DFT results

Within PBEsol, monoclinic ordered Si₀.₅Ge₀.₅ (No. 8) is found to have a volume of 21 Å³ per atom.
monoclinic GaAl₂BN₄ (No. 8) was studied in MACE-MPA-0 (machine-learned potential), where its lowest optical phonon at the zone centre (negative if imaginary) equals -135.1 cm⁻¹.
chalcopyrite LiInTe₂ (No. 122) was studied in PBE+D3, where its theoretical smallest direct gap equals 1.497 eV. Experimentally, LiInTe2 (I-42d) has a band gap of 1.5 eV (tetragonal, direct).
Within PBE, tetragonal ordered Hf₀.₇₅Zr₀.₂₅O₂ (No. 115) (biaxial ε∥ = +2%, (110) plane) is found to have an energy relative to the unstrained cell of 9.478 meV/atom and a mean in-plane stress, positive in tension of 6.734 GPa.
Ge2NI (Pmn21) was studied in LDA, where its lowest optical phonon at the zone centre (negative if imaginary) equals 56.07 cm⁻¹.
YScAlN3 (Imm2) was studied in PBE (remark: doubtful), where its electron effective mass equals 0.28 electron masses.
NaAuClBr (R3m) was studied in r2SCAN (remark: doubtful: the gap is so narrow that the bands may be inverted), where its hole mass (harmonic mean over directions) equals 0.170 m_e.
hexagonal RuTiCN (No. 186) (P = 4 GPa) was studied in vdW-DF-cx, where its density of states within about 0.2 eV of the Fermi level equals 0.444 states/eV per atom.
monoclinic In₃PAsSb (No. 8) (biaxial ε∥ = +1.2%, (100) plane) was studied in PBEsol, where its energy relative to the unstrained cell equals 2.253 meV/atom and its mean in-plane stress, positive in tension equals 1.236 GPa.
Within LDA, rhombohedral InBPAs (No. 160) is found to have a density of states within about 0.2 eV of the Fermi level of 0.287 states/eV per atom, a mean Fermi velocity of 6.694 10⁵ m/s, an elastic constant C11 of 192.2 GPa, an elastic constant C12 of 61.78 GPa, an elastic constant C13 of 21.64 GPa and an elastic constant C33 of 63.54 GPa.
rhombohedral PbSiCSe (No. 160) (P = 2 GPa) was studied in PBE (remark: doubtful), where its electron effective mass equals 0.15 electron masses.
monoclinic Rb₂GeSe₃ (No. 12) ((001)-plane biaxial strain: +3%, cell clamped out of plane) was studied in PBE0@PBE, where its theoretical smallest direct gap equals 3.303 eV.
Within LDA, trigonal ordered Cd₀.₁₂₅Zn₀.₈₇₅S₀.₇₅Te₀.₂₅ (No. 156) (remark: doubtful: the gap is so narrow that the bands may be crossed or inverted) is found to have a theoretical smallest direct gap of 0.021 eV.
cubic MoN (No. 216) was studied in LDA, where its formation energy equals -0.4 eV per atom. Measurements on MoN (phase not stated) find a formation enthalpy of -70 kJ/mol, or -0.363 eV/atom.
AlSb (F-43m) (+1.5% uniaxial strain along [001]) was studied in PBE, where its theoretical smallest direct gap equals 1.466 eV. Measurements on AlSb (F-43m) find a smallest direct gap of 2.22 eV (single crystal, 300 K, p-type, electroreflectance).
Within PBE+U, monoclinic Co₂AgP₂O₈ (No. 14) is found to have a formation energy of -2.0 eV per atom.
Pt2NiCu9 (P4/mmm) (+2.4% shear strain between [001] and [100]) was studied in PBE (remark: doubtful), where its density of states within about 0.4 eV of the Fermi level equals 0.466 states/eV per atom.
tetragonal SrLa₄HgSe₈ (No. 82) was studied in HSE03, where its theoretical smallest direct gap equals 0.969 eV.
tetragonal LaMgBiSb (No. 129) was studied in PBE, where its density of states within about 0.2 eV of the Fermi level equals 0.521 states/eV per atom.
hexagonal GaBi (No. 194) was studied in PBE (remark: doubtful: it includes the strain energy of another functional's geometry), where its formation energy equals 0.2 eV per atom.
hexagonal Mo₂Ni₃Sn (No. 194) was studied in PBE, where its largest spin moment on one atom equals 0.150 μB.
trigonal ordered Mg₀.₂Zn₀.₈O (No. 156) (P3m1 atomic arrangement with 10% mixed pairs) was studied in PBEsol, where its theoretical smallest direct gap equals 0.881 eV. As measured, Mg0.2Zn0.8O (alloy, Fm-3m) has a smallest direct gap of 4.73 eV (film, abstract says band gap).
Within EAM (force field), orthorhombic Fe₂PtNi (No. 47) (biaxial ε∥ = +1.6%, (010) plane) is found to have a volume of 12 Å³ per atom.
Within LDA, awaruite (FeNi₃) is found to have a density of states within about 0.2 eV of the Fermi level of 0.754 states/eV per atom, a spin polarisation near the Fermi level of -58.92 % and a largest spin moment on one atom of 2.748 μB. In the lab, it shows an ordered moment of 2.97 μB (Cu3Au type, for Fe, ordered, neutron diffraction).